Task: estimate the r2SCAN result for TaNbN2 (space group Amm2) (-0.5% uniaxial strain along [100]).
Answer: volume 10.6 Å³/atom

Task: estimate the r2SCAN+D4 result for BiSbSe3 (space group R3m, no. 160) (remark: without LO-TO splitting).
Answer: highest zone-center phonon frequency 198 cm-1

Experiment gives BNi6Si2 (P-62m) a volume of 10.38 Å³/atom (diffraction).
Task: estimate the PW91 result for BNi6Si2 (space group P-62m, no. 189).
Answer: volume 10.4 Å³/atom

Experimentally, unstrained MnTe (NiAs type, P63/mmc) has an ordered moment of 5 μB (for Mn).
Task: estimate the HSE06 result for alpha-MnTe ((0001)-plane biaxial strain: -3%).
Answer: largest spin moment on one atom 4.368 μB

Measurements on unstrained Ge2In2O7 (C2/m) find a volume of 12.54 Å³/atom (diffraction).
Task: estimate the PET-OMat-S (machine-learned potential) result for Ge2In2O7 (space group Fd-3m, no. 227) ((001)-plane biaxial strain: -2%).
Answer: volume 10.7 Å³/atom

Task: estimate the r2SCAN result for Bi2CaMg2 (space group P-3m1, no. 164) (-1% uniaxial deformation along [1-100]) (remark: without LO-TO splitting).
Answer: highest zone-center phonon frequency 241 cm-1

Q: What does WC give for ordered PbZr0.5Ti0.5O3 (space group P4/mmm, no. 123) (remark: doubtful: it includes the strain energy of another functional's geometry)?
A: The formation energy is -2.42 eV/atom.

In the lab, GeO2 (P3121) shows a volume of 13.53 Å³/atom (diffraction).
Task: estimate the rigid-ion Morse (force field) result for alpha-quartz GeO2 (space group P3_121, no. 152).
Answer: volume 16.6 Å³/atom

Task: estimate the rSCAN result for MgO6Sn5 (space group P4mm, no. 99) ((001)-plane biaxial strain: -1.5%).
Answer: calculated band gap 0.55 eV

Q: What does PBEsol give for B1 CeSb ((001)-plane biaxial strain: -2%)?
A: The density is 7.391 g/cm³, the mean distance to the nearest neighbour is 3.065 Å, the shortest distance from Ce to its first shell of neighbours is 3.065 Å, the longest distance from Ce to its first shell of neighbours is 3.131 Å and the strain normal to the (001) plane is 0.080 %.

Task: estimate the WC result for NbP (space group I4_1md, no. 109).
Answer: volume 15.6 Å³/atom

Q: What does SevenNet-0 (machine-learned potential) give for ordered GeS0.25Se0.375Te0.375 (space group Pmm2, no. 25)?
A: The volume is 25.2 Å³/atom.

Q: What does LDA give for F3KNb (space group Pm-3m, no. 221) (at a pressure of 12 GPa)?
A: The calculated band gap is 0.00 eV.

Task: estimate the PET-MAD-S 1.6 (machine-learned potential) result for LiSbSe2 (space group Cm).
Answer: volume 24.4 Å³/atom

Q: What does LDA give for ordered Ge0.9Si0.1 (space group R3m, no. 160) ((0001)-plane biaxial strain: -1.2%)?
A: The energy relative to the unstrained cell is 3.920 meV/atom and the mean in-plane stress, positive in tension is -2.309 GPa.

Q: What does PBEsol give for ordered In0.5Al1.5O3 (space group R3, no. 146) ((0001)-plane biaxial strain: +1%) (remark: without LO-TO splitting)?
A: The highest zone-center phonon frequency is 688 cm-1.

Task: estimate the PBE+U result for Ruddlesden–Popper F2Fe2O5Sr3.
Answer: volume 13.9 Å³/atom

Measurements on Co2GeMn (Fm-3m) find an ordered moment of 3.25 μB (for Mn, XMCD).
Q: What does PBEsol give for Co2GeMn (space group Fm-3m, no. 225)?
A: The density of states within about 0.2 eV of the Fermi level is 0.321 states/eV per atom, the mean Fermi velocity is 5.012 10⁵ m/s, the spin polarisation near the Fermi level is 97.55 % and the largest spin moment on one atom is 2.902 μB.

Task: estimate the LDA result for Nb5Si3 (space group P6_3/mcm, no. 193) ((11-20)-plane biaxial strain: -3%) (remark: doubtful: the average over energy may be far from the value at the Fermi level itself, and can even change the other way).
Answer: density of states within about 0.4 eV of the Fermi level 0.671 states/eV per atom

Q: What does HSE06 give for ZrHfO4 (space group P21/c)?
A: The calculated smallest direct gap is 5.414 eV.

Q: What does PBEsol give for BiFe2O6Ru (space group R3, no. 146) (at a pressure of 2.5 GPa) (remark: not the ground state)?
A: The net magnetic moment is 0.70 μB/atom.

Q: What does r2SCAN give for RbBSe3 (space group P21/c) (+0.8% biaxial strain in the (100) plane)?
A: The mean electron effective mass is 1.04 m_e.

Experimentally, unstrained BP (zinc blende, F-43m) has a band gap of 2.0 eV.
Task: estimate the PBE0 result for wurtzite BP (space group P63mc) (+1% biaxial strain in the (0001) plane, other dimensions held).
Answer: calculated band gap 2.62 eV

Q: What does PBEsol give for Fe6GaBi (space group P-6m2) (spins alternating (0001) planes)?
A: The volume is 12.7 Å³/atom.